Calculated properties

## GaSiZr$_6$ [P$\bar{6}$m2]
LAK results
calculated bandgap energy: 0.00 eV

## α-Bi$_2$O$_5$Se [Aem2], biaxially strained by +1.5% in the (001) plane
HSE06+D3(BJ) results
calculated bandgap energy: 4.15 eV

## BeKSb [P$\bar{6}$m2]
HSE06 results
calculated bandgap energy: 1.30 eV

## GaSb-I
HSE06 results
calculated bandgap energy: 0.78 eV
observed: band gap = 0.67 eV